With GGA-PBEsol, we obtain for C substituting for N in TaNbN (P3m1) (1 in 9) a substitution energy of 0.9 eV.
Calculations on Au(110) surface (13.2 Å thick film) with GGA-PBE yield a density of states within about 0.2 eV of the Fermi level of 0.326 states/eV per atom.
With GGA-PBE, we obtain for neutral H$_\text{i}$ in cubic BaZrO$_3$ (35-atom supercell, referenced to the pure elements) (remark: doubtful: it includes the strain energy of another functional's geometry) a formation energy of 2.3 eV.
With GGA-PBEsol, we obtain for WPtNi(100) surface (Imm2) (4.1 Å thick film) a density of states within about 0.2 eV of the Fermi level of 1.073 states/eV per atom.
With HSE, we obtain for a selenium-for-chlorine substitution in K2PtCl4 (P4/mmm) (1 in 16) (remark: doubtful) a computed widest gap near the Fermi level of 1.478 eV.
With SevenNet-0 (machine-learned potential), we obtain for ordered Mg$_{0.5}$Zn$_{0.5}$O (R3m) a volume of 12 Å³ per atom.
With PET-OMat-S (machine-learned potential), we obtain for cubic PdS$_2$ a volume of 18 Å³ per atom. Experiment gives PdS2 (Pbca) a volume of 18.99 Å³/atom (diffraction).
With DFT-LDA, we obtain for Ba$_2$IrO$_4$(001) surface (I4/mmm) (19.6 Å thick film) a mean distance to the nearest neighbour of 2.184 Å, a distance between the film's outermost nuclei of 17.12 Å and a shortest distance between two atoms of 1.981 Å.
Calculations on ordered Cs$_{0.25}$K$_{0.25}$Rb$_{0.5}$I$_{0.5}$Br$_{0.5}$ (I$\bar{4}$m2) with GGA-PBE yield a mean electronic relative permittivity of 2.587, a long-wavelength refractive index (mean over directions) of 1.608 and a birefringence (extraordinary less ordinary index) of -0.006.
With GGA-PBEsol, we obtain for Se$_\text{O}$ in HfSiO (P4/nmm) (1/8 substitution) a lattice constant c of 7.221 Å, a mean distance from the doped site to its 5 nearest neighbours of 2.631 Å and a change in volume per atom of 9.822 %.
Calculations on Al$_5$GaN$_6$(10$\bar{1}$0) surface (P31m) (14.1 Å thick film) with HSE06@PBE yield an ionization potential of 6.8 eV.
Calculations on a sheet of SnZrS4 with GGA-PBEsol yield a lattice constant a of 3.629 Å, a lattice constant b of 6.379 Å, a mean distance to the nearest neighbour of 2.547 Å, a height between the outermost atoms of 2.932 Å and a mean distance from Zr to its 6 nearest neighbours of 2.566 Å.